Calculations on HfZrO4 [I4_1/a] with DFT-LDA yield an E_form of -3.87 eV per atom.
Calculations on InCu4Mg [F-43m] with rVV10 yield an E_form of -0.09 eV per atom.
With DFT (PBEsol), we obtain for IrGe [P2_13] an E_form of -0.19 eV per atom. Experiment gives IrGe (Pnma) a formation enthalpy of -66.21 kJ/mol (direct synthesis calorimetry).
Calculations on NbPt3 [Pm-3m] with PET-OMAD-S (machine-learned potential) yield an E_form of -0.53 eV per atom.
With r2SCAN meta-GGA, we obtain for Zr4N3O [Cmmm] an E_form of -2.12 eV per atom.
Calculations on SnCdSSe [P-6m2] with mBEEF yield an E_form of -0.37 eV per atom.
With r²SCAN+rVV10, we obtain for AlInSSe [Pm] (remark: doubtful: it includes the strain energy of another functional's geometry) an E_form of -0.79 eV per atom.
Calculations on PbNi2Ti [Fm-3m] with HSE06 hybrid DFT yield an E_form of -0.23 eV per atom.